DFT results

FeMnAs in P-62m by DFT-PBE -> cell length a 6.385 Å, cell length c 3.342 Å, mass per unit volume 7.840 g/cm3, mean nearest-neighbour distance 2.432 Å, shortest As–neighbor distance in the first coordination shell 2.358 Å, longest As bond length in the first coordination shell 2.568 Å; vs experiment: a = 6.263, c = 3.544 Å (diffraction)
Ge<sub>2</sub>S<sub>3</sub>Se, atomically thin sheet by DFT-r2SCAN -> cell length a 3.465 Å, cell length b 5.993 Å, mean nearest-neighbour distance 2.427 Å, z<sub>max</sub> − z<sub>min</sub> of the atomic positions 2.900 Å
Ni<sub>2</sub>PtFe in R-3m by DFT-PBEsol (remark: doubtful: it includes the strain energy of another functional's geometry) -> E<sub>form</sub> 0.02 eV atom⁻¹
Hf<sub>2</sub>YKS<sub>6</sub> in Amm2 by WC -> V/N 24.1 Å³ per atom
In4Se3S in P3m1, +2% biaxial strain in the (0001) plane, other dimensions held by PBE+D3 -> calculated lowest direct band-gap energy E<sub>dir</sub> 0.184 eV
Si<sub>2</sub>GeSn in P-4m2 by DFT-HSE06 -> calculated lowest direct band-gap energy E<sub>dir</sub> 0.875 eV
Bi<sub>2</sub>Na<sub>3</sub> in C2/c, +2.4% axial strain along [100] at fixed cross-section by DFT-PBEsol -> ΔE vs. the undeformed cell 1.778 meV atom⁻¹, σ<sub>uniaxial</sub> (tensile > 0) 0.920 GPa
MgMnCl<sub>2</sub>Br<sub>2</sub> in C2/m by rVV10 (remark: doubtful) -> CBM effective mass 1.66 mₑ
Na2MnAlF7 in Imma by DFT-r2SCAN -> net magnetic moment μ 0.00 μB per atom
GeBi<sub>2</sub>Te<sub>4</sub> in I-4m2 by PET-OMat-S (machine-learned potential) (remark: without LO-TO splitting) -> ω<sub>max</sub>(Γ) 105 1/cm; vs experiment: GeBi2Te4 (R-3m): highest zone-centre phonon 152 cm⁻¹ (single crystal, 300 K, Raman scattering)
MgCe in Pm-3m, uniaxial strain ∥ [001]: +2.4% by PW91 -> ⟨v<sub>F</sub>⟩ 0.805 10⁵ m/s, ΔE vs. the undeformed cell 1.070 meV atom⁻¹, σ<sub>uniaxial</sub> (tensile > 0) 0.465 GPa
GeO, atomically thin sheet by HSE06@PBE -> calculated lowest direct band-gap energy E<sub>dir</sub> 3.837 eV